Computed values

Measurements on unstrained Pt (Fm-3m) find a volume of 15.08 Å³/atom (diffraction).
Q: What does DFT (r2SCAN) give for fcc Pt (biaxially strained by +1.2% in the (001) plane)?
A: The volume per atom is 15.4 Å³/atom.

Measurements on LiCl (Fm-3m) find a band gap of 9.4 eV (rock salt, mostly low-temperature values).
Task: estimate the HSE06@PBE result for rock-salt LiCl [Fm-3m].
Answer: calculated minimum direct energy gap 7.764 eV